First-principles data

We ran MACE-MPA-0+D3(BJ) (machine-learned potential) on orthorhombic Ca3GeO [Imma, #74] (+2.25% biaxial strain in the (001) plane) and found that its volume is 21.7 Å³ per atom. In the lab, unstrained Ca3GeO (Pm-3m) shows a volume of 21.14 Å³/atom (diffraction).